DFT results

With G₀W₀@HSE06, we obtain for In4(P2S6)3 [P21/c] (geometry: r2SCAN-rVV10) a theoretical smallest valence-to-conduction band separation at the same k-point of 3.20 eV.
With B3LYP, we obtain for LaNiC2 [Amm2] a length of lattice vector a of 4.029 Å, a unit-cell edge length b of 4.576 Å and a c-axis lattice parameter of 6.253 Å. When it is measured, a = 3.96, b = 4.564, c = 6.203 Å (orthorhombic Amm2, powder XRD, on the paper's own axes).
With HSE06, we obtain for NaCl-type DyAs a length of lattice vector a of 5.802 Å. In the lab, it shows a = 5.78 Å (NaCl type).
Calculations on cubic Sc2O3 with RPBE yield a bulk modulus of 155 GPa. Experiment gives it a bulk modulus of 189 GPa (powder, equation of state).
Calculations on HgF2 [Fm-3m] with HSE06+D3 yield an E_form of -1.49 eV per atom. Experiment gives it a formation enthalpy of -405 kJ/mol (298 K).
With rVV10, we obtain for CsOH [Cmc21] an E_form of -1.43 eV per atom. Experimentally, CsOH (II) has a formation enthalpy of -407 kJ/mol.
With BLYP, we obtain for GdFeO3 [Pnma] (remark: the highest of several in any direction) a longitudinal optical phonon frequency at the Γ point of 509 cm⁻¹.
With G0W0 and the Bethe-Salpeter equation, for the lowest exciton, which may be dark or indirect, we obtain for Tl4Nb2S11 (thallium niobium sulfide) [P-1] (geometry: r2SCAN-rVV10) a theoretical Eg,opt of 1.81 eV.
Calculations on rock-salt NbC with optB86b-vdW (remark: the same as without the splitting, since it is a metal in optB86b-vdW) yield a highest vibrational frequency at Γ including longitudinal-transverse optical splitting of 530 cm⁻¹.
Calculations on chalcopyrite CuGaTe2 [I-42d] with HSEsol yield an E_form of -0.40 eV per atom. Measurements on CuGaTe2 (I-42d) find a formation enthalpy of -168.2 kJ/mol.
Calculations on O'3-NaNiO2 with MS2 yield a net magnetization of 0.25 μB/atom.
Calculations on B27 FeB with PET-OMATPES (a learned potential that was trained on r²SCAN), at its own relaxed structure and not DFT's yield a cell volume per atom of 8.1 Å³/atom. When it is measured, the volume is 8.23 Å³/atom (300 K, diffraction).
With PBE+U, we obtain for O3-LiCoO2 (remark: the highest polar mode's) a TO phonon frequency at Γ of 580 cm⁻¹.
Calculations on β-AgI with PBE+D3 yield a length of lattice vector a of 4.591 Å and a c-axis lattice parameter of 7.531 Å. Measurements on it find a = 4.596, c = 7.5 Å (iodargyrite, zincite type, 298 K, X-ray diffraction).
With B3LYP, we obtain for SeCl4 [C2/c] (remark: it relaxed far from the starting structure) a theoretical band-gap energy of 4.63 eV.
Calculations on Heusler Ni2VSn [Fm-3m] with RPBE yield an E_form of -0.10 eV per atom.